DFT results

rVV10 run on C7H4BrNO [P2_1], P = 1 GPa finished: cell volume per atom = 10.7 Å3/atom [experimental value: C7H4BrNO (P21) at ambient pressure: volume = 11.71 Å³/atom (100 K, diffraction)]
SCAN run on SrTlO3 [Pm-3m] finished: mean density of states in a window of roughly ±0.2 eV centred on EF = 0.198 states/eV per atom
PBEsol+SOC run on D03 Fe3Al, +2% equibiaxial strain in (111) finished: mean density of states in a window of roughly ±0.2 eV centred on EF = 0.897 states/eV per atom, maximum local spin moment = 2.352 μB, magnitude of the largest atomic orbital magnetic moment = 0.064 μB [experimental value: unstrained Fe3Al (Fm-3m): ordered moment = 1.5 μB (for Fe)]
optB88-vdW run on IrRu7 [Fm-3m] finished: mean density of states in a window of roughly ±0.2 eV centred on EF = 1.035 states/eV per atom
MACE-MPA-0 (machine-learned potential) run on Sc5AlGaN7 [R3m], -0.5% biaxial strain in the (0001) plane finished: cell volume per atom = 10.7 Å3/atom
hybrid DFT (HSE06) run on CdHfO3 [R3], R3 order with 88% unlike pairs finished: formation energy = -2.64 eV per atom
hybrid DFT (HSE06) run on Hg2MgTe3 [I4/mmm] finished: mean density of states in a window of roughly ±0.2 eV centred on EF = 0.286 states/eV per atom
PBEsol+SOC run on HfVO4 [P-42_1m] finished: magnetic moment per atom = 0.17 Bohr magnetons per atom
G0W0+BSE run on CSe2 [Pa-3], P = 1.5 GPa finished: binding energy E_bind of the lowest momentum-direct exciton = 1.169 eV, lowest bright exciton energy = 2.873 eV, refractive index at λ = 589 nm from the Bethe–Salpeter equation = 2.303
r2SCAN-L run on Si5Te6 [C2/m] finished: calculated energy gap = 0.00 eV
vdW-DF2 run on TaWNb2Si4P4 [I4mm] finished: cell volume per atom = 16.2 Å3/atom
PET-MAD-S 1.6 (machine-learned potential) run on Cu3Ni3Sn2 [Pm], -2.4% equibiaxial strain in (010) finished: cell volume per atom = 12.8 Å3/atom